Calculated properties

double perovskite barium magnesium tungstate; DFT (r2SCAN); electron self-trapping energy: 0.37 eV; energy of the self-trapped electron level below the conduction band edge: 1.47 eV; depth of the self-trapped electron level on W: 1.47 eV
PdPtF6 in R-3, no. 148; DFT (r2SCAN); volumetric mass density: 6.59 g/cm³; energy relative to competing phases: -95 meV atom⁻¹; crystal binding energy relative to isolated atoms: 3.41 eV/atom
BaRu2Ge2(111) slab in Fddd, no. 70; DFT (PBE); specific surface energy: 0.96 J/m^2
Ac2AsTe(10-14) slab in R-3m, no. 166; DFT (r2SCAN); specific surface energy: 0.56 J/m^2
CdO in Fm-3m; DFT (PBE); calculated E_gap: 0.00 eV [measured: optical gap = 2.5 eV]
hexagonal Ni2In, compare: mixture; RPBE against the same mixture; RPBE reaction energy for formation from the competing phases: 112 meV atom⁻¹
A15 Ti3Pt(110) slab; r2SCAN+rVV10; WF: 3.88 eV
ZnZrTa2O8 in P2, no. 3; DFT (r2SCAN); ionisation energy of a hydrogen-like donor: 53.58 meV; donor Bohr radius: 4.9 Å; static permittivity ε_s in the screened Coulomb potential of a point charge: 27.0
FrSbO3 in R-3, no. 148; HSE06+D3; magnetic moment: 0.00 μB per atom
Li2TiTeO6 in P-31c, no. 163; hybrid DFT (HSE06); calculated E_gap: 4.20 eV [measured: Li2TiTeO6 (Pnn2): band gap = 3.67 eV]
CaAu2Si2 in I4/mmm, (103) surface; DFT (r2SCAN); WF: 4.22 eV
silicon containing 4×10¹³ aluminum atoms/cm³ and strained by +0.33%; effective-mass theory with HSE06 parameters and dopant level (remark: the next with an even envelope); energy separation to the next level: 24.1 meV
ThUSi in P4/nmm; DFT (r2SCAN); atomic volume: 24.3 Å3/atom
LiBiO2 in P-3m1; r2SCAN+rVV10; atomic volume: 13.8 Å3/atom [measured: LiBiO2 (Ibam): volume = 14.51 Å³/atom (diffraction)]
ThIrSn in P-62m, no. 189; DFT (r2SCAN); atomic volume: 22.7 Å3/atom
NaAlSi in P63/mmc; DFT (PBE); calculated E_gap: 0.46 eV [measured: NaAlSi (P4/nmm): band gap = 0 eV (a metal, no gap)]